Compound & Symmetry & Case & Theory & Remark & Result & experiment \\
\hline
C6H16O4P2 & P-1, #2 & under an applied pressure of 4 GPa & HSE06+BSE & - & binding energy of the lowest Q = 0 exciton 0.738 eV; optical gap (lowest bright exciton) 4.599 eV; index of refraction at 589 nm (excitons included) 1.906 & - \\
BeAg2GeSe4 & Aem2, #39 & - & DFT (PBEsol) & - & mean atomic volume 22.7 Å3/atom & - \\
Nb2SbO7F & Cmmm, #65 & ε_biax = -3% in the (001) plane & DFT (PBEsol) & - & mean atomic volume 11.3 Å3/atom & - \\
Ba3W2O9 & R-3m & at 3 GPa & hybrid DFT (HSE06) & - & relative volume change -2.645 % & - \\
CoNi7Si2 & I4/mmm & - & MACE-MPA-0 (machine-learned potential) & not the ground state; without LO-TO splitting & top zone-centre optical mode 372 cm⁻¹ & - \\
infinite-layer YNiO2 & P4/mmm & - & CHGNet 0.3.0 (machine-learned potential) & - & mean atomic volume 11.6 Å3/atom & - \\
Hf2VIn & P4/mmm & - & r²SCAN+rVV10 & - & mean atomic volume 19.5 Å3/atom & - \\
Li2N2C2SO & Pm, #6 & - & rev-vdW-DF2 & - & softest optical mode frequency at q = 0 (negative if unstable) 80.84 cm⁻¹ & - \\
Ni2S & Cmcm & - & HSE03 & - & theoretical E_g 0.00 eV & - \\
Ti2V2C3 (titanium vanadium carbide) & R3m, #160 & under an applied pressure of 12 GPa & GFN1-xTB (tight binding) & - & mean atomic volume 9.5 Å3/atom & - \\
RbTaP2O8 & C2/m & +0.5% uniaxial strain along [001] & EV93 & - & theoretical lowest direct band-gap energy E_dir 3.787 eV & - \\
Pt2PdTeSe5 & Cm, #8 & - & WC & doubtful & density of states N(E) averaged over approximately E_F ± 0.2 eV 0.319 states/eV per atom & - \\
Sc-Ti-Ru compound ScTiRu & P-62m, #189 & - & PET-OMat-S (machine-learned potential) & - & mean atomic volume 18.0 Å3/atom & - \\
Co2C & Pnnm & -1.5% uniaxial strain along [100] & DFT (PBEsol) & doubtful: the average over energy may be far from the value at the Fermi level itself, and can even change the other way & density of states N(E) averaged over approximately E_F ± 0.2 eV 0.888 states/eV per atom & - \\
stannite-type CuMn2InSe4 & I-42m, #121 & uniaxially strained by +1% along [110] & MACE-MPA-0 (machine-learned potential) & - & energy relative to the unstrained structure 0.312 meV/atom; σ_uniaxial (tensile > 0) 0.389 GPa & - \\
In2SnF6 & C2/m & - & DFT (PBEsol) & - & hole effective mass (harmonic mean over directions) 1.074 m₀ & - \\
Cs2SeS2 & Cmc2_1, #36 & uniaxially strained by -1% along [001] & hybrid DFT (HSE06) & - & theoretical E_g 2.23 eV & - \\
C6H6N2OS2 & P2_1, #4 & under an applied pressure of 2 GPa & PBEsol+D3(BJ) & - & mean atomic volume 9.6 Å3/atom & C6H6N2OS2 (P21) at ambient pressure: volume 11.79 Å³/atom (203 K, diffraction) \\
Zr-Ti-Co-Cu compound Zr2TiCo3Cu6 & Cmmm, #65 & - & SevenNet-l3i5 (machine-learned potential) & - & ΔH_f -0.15 eV atom⁻¹ & - \\
CsHgInF6 (cesium mercury indium fluoride) & P312, #149 & - & hybrid DFT (HSE06) & - & theoretical E_g 4.99 eV & - \\
PtGe4S2Te3 & Cm & - & SevenNet-l3i5 (machine-learned potential) & - & ΔH_f -0.12 eV atom⁻¹ & - \\
Hf-Ti-Mo-Pd compound HfTiMoPd & P4mm, #99 & ε_biax = +3.6% in the (001) plane & DFT (r2SCAN) & - & strain component in the direction normal to (001) -2.595 % & - \\
Li2TeCl6 & P-31c, #163 & - & PET-OMat-S+D3(BJ) (machine-learned potential) & - & ΔH_f -1.44 eV atom⁻¹ & - \\
Sn2AsTeSe3 & C2, #5 & - & SevenNet-0 (machine-learned potential) & - & mean atomic volume 29.8 Å3/atom & - \\